Computed values

AuSrP (P$\bar{6}$m2), (11$\bar{2}$0) surface, film thickness 8.5 Å | HSE | theoretical minimum direct energy gap 0.726 eV
NbZrO$_4$ (I4$_1$md), (110) surface, film thickness 4.8 Å | HSE (remark: doubtful) | theoretical minimum direct energy gap 1.385 eV
Cd$_2$MgCl$_6$ (C2/m), two-dimensional crystal, 2 layers thick | HSEsol | theoretical minimum direct energy gap 5.305 eV
MgBaS$_2$ (Pnma), (100) surface, film thickness 14.3 Å | EV93 | theoretical minimum direct energy gap 1.583 eV
K2CdCl4 (C2/m), (100) surface, 5.7 Å film | HISS | theoretical minimum direct energy gap 5.721 eV
ordered Hf$_{0.5}$Ti$_{0.5}$NiSi (R3m) | HSE12 | theoretical minimum direct energy gap 1.681 eV
InScSe$_2$ (R3m), (11$\bar{2}$0) surface, film thickness 7.6 Å | HSE | theoretical minimum direct energy gap 1.487 eV
ordered Hf$_{0.5}$Zr$_{0.25}$Ti$_{0.25}$Se$_2$ (P2), two-dimensional crystal, 2 layers thick | rev-vdW-DF2 (remark: doubtful: the gap is so narrow that the bands may be crossed or inverted) | theoretical minimum direct energy gap 0.141 eV
GaAl2N2P (P3m1), (11-20) surface, 10.0 Å film | HISS | theoretical minimum direct energy gap 1.568 eV
ullmannite-type IrSbS, (001) surface, film thickness 9.0 Å | HSE | theoretical minimum direct energy gap 0.952 eV
ordered ZnS$_{0.5}$Te$_{0.5}$ (R3m) | GGA-PBEsol | theoretical minimum direct energy gap 0.298 eV
BaBi2O6 (Fddd), (010) surface, 6.1 Å film | HSEsol | theoretical minimum direct energy gap 2.837 eV; vs experiment: bulk BaBi2O6 (P-31m): optical gap 2.6 eV (diffuse reflectance)
SnCaTeO$_6$ (P312), (11$\bar{2}$0) surface, film thickness 10.6 Å | HSE | theoretical minimum direct energy gap 3.284 eV
ZnSnCdO$_3$ (P2$_1$/m), (010) surface, film thickness 6.6 Å | HSE (remark: doubtful) | theoretical minimum direct energy gap 1.956 eV
ordered Ge$_{0.2}$Si$_{0.8}$ (I4$_1$/amd), (001) surface, 13.7 Å film with H-terminated surfaces | MS-B86bl | theoretical minimum direct energy gap 1.189 eV
BaSiF$_6$ (Fm$\bar{3}$m), (110) surface, film thickness 6.0 Å | GGA-PBEsol | theoretical minimum direct energy gap 5.751 eV
ordered PbSn$_2$S$_{1.5}$Se$_{1.5}$ (P2/m), (110) surface, film thickness 10.8 Å | HSE | theoretical minimum direct energy gap 0.747 eV
ZnCaOS (P6$_3$mc), (11$\bar{2}$0) surface, film thickness 5.6 Å | r²SCAN | theoretical minimum direct energy gap 3.140 eV; vs experiment: bulk ZnCaOS (P63mc): band gap 4.27 eV (powder, diffuse reflectance)
ordered Mg$_{0.5}$Cd$_{0.5}$S (Pmc2$_1$) | HISS+SOC | theoretical minimum direct energy gap 3.732 eV
CdS (R3m), (11$\bar{2}$0) surface, film thickness 10.3 Å | r²SCAN | theoretical minimum direct energy gap 2.107 eV; vs experiment: bulk CdS (wurtzite, P63mc): band gap 2.45 eV (direct)
Au$_2$CsF$_7$ (C2/c), (001) surface, film thickness 9.4 Å | HSE | theoretical minimum direct energy gap 4.153 eV
CoVSi (R$\bar{3}$m) | r2SCAN+rVV10 | theoretical minimum direct energy gap 0.364 eV
Sb₂OSSe (C2/m, #12) | rVV10 | theoretical minimum direct energy gap 0.989 eV
Ag2CdSiTe4 (I-42m), (100) surface, 9.4 Å film | HSE | theoretical minimum direct energy gap 1.224 eV
LiNbO3-type SnMgO$_3$, (11$\bar{2}$0) surface, film thickness 5.3 Å | GGA-PBEsol | theoretical minimum direct energy gap 1.410 eV
Ta$_2$SrO$_6$ (P$\bar{3}$1m) | r2SCAN+D3(BJ)-ATM | theoretical minimum direct energy gap 4.955 eV; vs experiment: Ta2SrO6 (orthorhombic, Pnma): band gap 4.4 eV
Cs$_4$TeHI (I4mm), (100) surface, film thickness 5.6 Å | WC (remark: doubtful) | theoretical minimum direct energy gap 2.781 eV
LiBaInCl6 (P312), (11-20) surface, 13.1 Å film | HSE | theoretical minimum direct energy gap 4.439 eV
ordered Mg$_{0.4}$Cd$_{0.6}$S$_{0.2}$Te$_{0.8}$ (R3m), (11$\bar{2}$0) surface, film thickness 4.5 Å | HSE | theoretical minimum direct energy gap 3.187 eV
V$_2$Mg$_2$O$_7$ (C2/m), (110) surface, film thickness 5.0 Å | HISS | theoretical minimum direct energy gap 5.326 eV
ZnGeO$_3$ (Pnma), (100) surface, film thickness 10.1 Å | r2SCAN+SOC | theoretical minimum direct energy gap 2.248 eV
ordered MoSe$_{0.5}$Te$_{1.5}$ (Cm), two-dimensional crystal, 3 layers thick | HISS | theoretical minimum direct energy gap 0.995 eV | directionally averaged hole effective mass (harmonic mean) 0.568 m_e